## BaCaSnF8 (Cm)
r2SCAN results
cell volume per atom: 16.0 Å³ per atom

## Pb2CaBiBr2Cl (P4/mmm)
HISS results
cell volume per atom: 34.9 Å³ per atom

## CaLiPb (I4/mmm)
HSE06 results
cell volume per atom: 27.4 Å³ per atom
expt.: CaLiPb (P-6m2): volume = 25.73 Å³/atom (293 K, diffraction)

## Y$_{3}$NiGa$_{3}$Si$_{2}$ (P-62m)
r2SCAN results
cell volume per atom: 18.7 Å³ per atom

## WAl2 (Cmcm), at 3 GPa
optB86b-vdW results
cell volume per atom: 14.8 Å³ per atom

## TiPtAl$_{2}$ (P4/mmm)
LDA results
cell volume per atom: 14.7 Å³ per atom

## MgGa$_{2}$SeS$_{2}$Te (P1)
r2SCAN results
cell volume per atom: 25.6 Å³ per atom

## AlB2N3 (I-4m2), +1% biaxial strain in the (001) plane
PBEsol results
cell volume per atom: 7.4 Å³ per atom

## BaCaF$_{2}$ (R-3m), +0.8% uniaxial strain along [11-20]
CAM-B3LYP results
cell volume per atom: 26.5 Å³ per atom

## Cd$_{6}$Te$_{5}$Se (Cm)
HSE06 results
cell volume per atom: 34.2 Å³ per atom

## CaAsO$_{2}$Cl (P2$_{1}$/m)
PBEsol results
cell volume per atom: 17.5 Å³ per atom

## TiB (Cmcm)
LDA results
cell volume per atom: 10.2 Å³ per atom
expt.: TiB (Pnma): volume = 10.67 Å³/atom (diffraction)

## LuTlS$_{2}$ (R-3m)
PET-MAD-S 1.6 (machine-learned potential) results
cell volume per atom: 25.0 Å³ per atom

## Ag2CdZrO4 (I-4)
MACE-MPA-0 (machine-learned potential) results
cell volume per atom: 17.3 Å³ per atom

## RhCu$_{2}$ (I4/mmm)
HSEsol results
cell volume per atom: 12.1 Å³ per atom

## cristobalite-type AlPO4 (I-4), +0.75% uniaxial strain along [100]
PBEsol results
cell volume per atom: 15.9 Å³ per atom
expt.: unstrained AlPO4 (P3121): volume = 12.89 Å³/atom (diffraction)

## K$_{2}$AgTlI$_{4}$ (P2/m)
r2SCAN results
cell volume per atom: 40.5 Å³ per atom

## LiLa$_{2}$AuO$_{2}$Se$_{2}$ (P-4m2), +1.6% biaxial strain in the (001) plane
MACE-MPA-0 (machine-learned potential) results
cell volume per atom: 19.6 Å³ per atom

## Ti$_{3}$ZnAlIn (I4/mmm)
SevenNet-l3i5 (machine-learned potential) results
cell volume per atom: 17.0 Å³ per atom

## Cd$_{4}$Se$_{3}$Te (Cmmm)
r2SCAN+SOC results
cell volume per atom: 24.3 Å³ per atom

## Hf$_{4}$Sb$_{3}$AsBi$_{4}$ (I4mm)
r2SCAN results
cell volume per atom: 25.5 Å³ per atom

## KAgO$_{2}$ (C2/c)
PET-OMat-S (machine-learned potential) results
cell volume per atom: 20.8 Å³ per atom

## Ti$_{2}$NbN$_{3}$ (Immm)
PET-OMat-S (machine-learned potential) results
cell volume per atom: 10.1 Å³ per atom

## ScW$_{2}$Si$_{2}$ (P4/mbm)
r2SCAN results
cell volume per atom: 15.3 Å³ per atom

## Y2TaVO8 (I-4m2)
r2SCAN results
cell volume per atom: 14.0 Å³ per atom

## Sr$_{2}$Ag$_{2}$PAs (Amm2)
HISS results
cell volume per atom: 24.1 Å³ per atom

## Ga$_{3}$AlSb$_{4}$ (Amm2)
PET-MAD-S 1.6 (machine-learned potential) results
cell volume per atom: 29.1 Å³ per atom

## LiO (C2/m), -2.4% uniaxial strain along [010]
LDA results
cell volume per atom: 8.5 Å³ per atom
expt.: unstrained LiO (P63/mmc): volume = 8.47 Å³/atom (diffraction)

## Rb2TeO4 (I4/mmm)
PBEsol results
cell volume per atom: 16.1 Å³ per atom

## MgAg2SnSe4 (I-42m)
LDA results
cell volume per atom: 26.2 Å³ per atom

## TiAl5Mo3Ni3 (Cmm2)
r2SCAN results
cell volume per atom: 13.6 Å³ per atom

## PbHfO$_{3}$ (R3m)
PET-MAD-S 1.6 (machine-learned potential) results
cell volume per atom: 14.4 Å³ per atom
expt.: PbHfO3 (Pbam): volume = 14.12 Å³/atom (diffraction)